DFT results

CdZn2O3 [#186], substitutional nitrogen on the oxygen site (NO) (next to 3 Cd and 1 Zn), sublattice concentration 1/18 | DFT (r2SCAN) | unit-cell parameter a: 3.326 Å | unit-cell parameter c: 16.65 Å | ⟨d⟩ from the doped site to its 4 NNs: 2.097 Å | per-atom volume change ΔV/V0: 0.004 %
K4ZnP2 [R-3m], neutral K vacancy (10-fold site), under +1% of biaxial strain in the (0001) plane, 28-atom cell | DFT (PBEsol) | mean outward relaxation of the nearest neighbours around the defect: -0.123 Å | greatest distance moved by any host atom: 0.410 Å
Sr2H3I(11-20) surface [#164], t_film = 4.2 Å | DFT (PBE) | electron affinity χ: 1.51 eV
Ca4P2O [I4/mmm], (100) surface, 4.5 Å film | DFT (PBE) | calculated smallest direct gap: 1.106 eV
HfSi, (100) thin film, film thickness ~10 Å | DFT (PBE) | workfunction: 2.78 eV
Ni2SbTe2 [#194], atomically thin sheet, 2-layer | rev-vdW-DF2 | workfunction: 4.89 eV
HfSiO4(10-10) surface [#186], t_film = 5.1 Å | DFT (PBE) | electron affinity χ: 3.03 eV
HfPt3Se4Te4 [P3m1], sheet, 2 layers | hybrid DFT (HSE06) (remark: doubtful) | ionization potential (IP): 5.76 eV
TiCrN2(110) surface [#123], t_film = 6.2 Å | MACE-MPA-0 (machine-learned potential) | specific surface energy: 1.13 J m-2
Bi2Sb2Se3TeS2 [#6] | PBE+D3(BJ) (remark: doubtful: the gap is so narrow that the bands may be inverted) | conduction-band effective mass: 0.22 m0
WMoC [P21/c], (001) surface, 12.1 Å film | DFT-LDA | electronic density of states near the Fermi level (within about 0.2 eV): 0.574 states/eV per atom
GaAl2P3 [Imm2], (010) surface, 5.8 Å film | DFT-LDA (remark: doubtful: it includes the strain energy of another functional's geometry) | specific surface energy: 1.20 J m-2
W2As3 [#12] | TPSS | electronic density of states near the Fermi level (within about 0.4 eV): 0.402 states/eV per atom
CoNiSi4(11-20) surface [#166], t_film = 7.5 Å | DFT-LDA (remark: doubtful: it includes the strain energy of another functional's geometry) | specific surface energy: 1.92 J m-2
CaAl2Si2 [#164], neutral silicon vacancy (VSi), +1% biaxial strain in the (0001) plane, 30-atom supercell | DFT-LDA | electronic density of states near the Fermi level (within about 0.4 eV): 0.226 states/eV per atom
2H-TaS2, atomically thin sheet, 3-layer | DFT-LDA | workfunction: 6.22 eV; vs experimental value: TaS2 (P63/mmc): work function = 5.6 eV
ZrTi2N3(001) surface [#71], t_film = 9.3 Å | MACE-MPA-0 (machine-learned potential) | specific surface energy: 2.69 J m-2
B1 NbC(001) surface, t_film = 8.9 Å | DFT (PBEsol) | specific surface energy: 1.68 J m-2; vs experimental value: NbC (Fm-3m): mean surface energy = 2.35 J/m²
wurtzite MgTe [P63mc], (10-10) surface, 16.0 Å film | DFT-LDA (remark: doubtful: it includes the strain energy of another functional's geometry) | specific surface energy: 0.38 J m-2
CuPt-ordered InGaP2(11-20) surface [#160], t_film = 6.0 Å | DFT (PBE) | ionization potential (IP): 5.30 eV
Zr2TiSnN4Cl4 [#42], atomically thin sheet, 2-layer | hybrid DFT (HSE06) (remark: doubtful) | electron affinity χ: 4.89 eV
ZrNbBSi(11-20) surface [#160], t_film = 5.1 Å | DFT (PBE) | specific surface energy: 2.32 J m-2
beta-NiAs2 | DFT (PBE) | mean atomic volume: 16.9 Å³/atom; vs experimental value: volume = 16.29 Å³/atom (diffraction)
Ni2TaCo6Al3 [#25] | DFT (PBEsol) | ρ: 8.755 g/cc | mean nearest-neighbour distance: 2.438 Å | unit-cell parameter a: 3.420 Å | unit cell dimension b: 3.586 Å | unit-cell parameter c: 11.33 Å | Ni–neighbour distance averaged over the 12 closest atoms: 2.512 Å